Benchmark for Pd2LiSn (Fm-3m)

Lattice constant a. Calculations give 6.352 Å with PBE, 6.253 Å with PBEsol and 6.294 Å with r2SCAN. Experiment gives 6.264 Å (diffraction).

Volume. Calculations give 14.89 Å³/atom with LDA, 16.07 Å³/atom with SevenNet-l3i5 (machine-learned potential), 15.25 Å³/atom with PET-OMAD-S (machine-learned potential), 16.47 Å³/atom with RPBE, 16.35 Å³/atom with BEEF-vdW, 15.59 Å³/atom with r2SCAN, 16.01 Å³/atom with PBE, 15.66 Å³/atom with rev-vdW-DF2, 15.61 Å³/atom with PET-MAD-S 1.6 (machine-learned potential), 15.54 Å³/atom with HSE06, 15.28 Å³/atom with PBEsol, 17.02 Å³/atom with BLYP, 15.99 Å³/atom with MACE-MPA-0 (machine-learned potential) and 15.45 Å³/atom with HISS+SOC. Measurements give 15.36 Å³/atom (diffraction).